Compound; Space group; System; experiment; Theory; Result
YAlSn₂; P4/mmm; -; -; HSE; density of states within about 0.4 eV of the Fermi energy 0.399 states/eV per atom
Fe₃S₄; P6₃/m; -; Fe3S4 (Fd-3m): ordered moment 3.25 μB (for Fe, on the octahedral site, the larger of the two, at 10 K, by neutron powder diffraction); r²SCAN; "density of states within about 0.4 eV of the Fermi energy 0.884 states/eV per atom; spin polarization around the Fermi energy -1.64 %; highest spin moment of any atom 3.223 μ_B"
Zr₈In₂C₃N₃; P3̄m1; -; -; GGA-PBEsol; density of states within about 0.4 eV of the Fermi energy 0.265 states/eV per atom
Pt₂Al₃; P3̄m1; platinum-site zinc, Zn doping level: 5.56%; -; GGA-PBEsol; density of states within about 0.4 eV of the Fermi energy 0.179 states/eV per atom